PrCu2In (Fm-3m): theory against experiment

### Volume
| source | value | notes |
|---|---|---|
| DFT (r2SCAN) | 19.46 Å³/atom | calculated |
| experiment | 19.40 Å³/atom | diffraction |